DFT results

| compound | space group | case | theory | remark | work function [eV] | experimental value |
|---|---|---|---|---|---|---|
| orthorhombic NiPdSi₂(010) surface | Pmn2₁ | 16.1 Å slab | GGA-PBEsol | - | 4.8 | - |
| monoclinic VTiSi₄(010) surface | P2₁/m | 5.3 Å slab | GGA-PBE | - | 4.6 | - |
| monoclinic Pt₂SSe₃ | P2/m | atomically thin sheet, 2-layer | GGA-PBEsol | - | 4.7 | - |
| C54 TiSi2 | Fddd | (010) surface, 10.3 Å film | GGA-PBEsol | - | 4.7 | TiSi2 (Fddd): work function 3.95 eV |
| ε-Cu3Sn | Pmmn | (100) surface, 6.4 Å film | GGA-PBEsol | - | 4.7 | - |
| monoclinic PdTa₂S₆ | C2/m | atomically thin sheet, 2-layer | rev-vdW-DF2 | - | 5.7 | - |
| tetragonal NiPtSi(100) surface | I4̄m2 | 5.8 Å slab | r²SCAN | - | 4.9 | - |
| orthorhombic Ni₂Ge(001) surface | - | 14.6 Å slab | GGA-PBEsol | - | 4.4 | - |
| orthorhombic MoWC(010) surface | Pna2₁ | 9.1 Å slab | GGA-PBE | - | 4.3 | - |
| B2 FeCo(110) surface | Pm3̄m | 16.1 Å slab | GGA-PBE | - | 4.8 | - |
| cubic PdSe₂(010) surface | Pa3̄ | 6.3 Å slab | GGA-PBE | - | 5.1 | PdSe2 (puckered pentagonal layered, Pbca): work function 4.88 eV (film, 20 layers, Kelvin probe force microscopy) |
| trigonal Pt₂SSeTe₂ | P3m1 | atomically thin sheet, 3-layer | DFT-LDA | doubtful | 5.3 | - |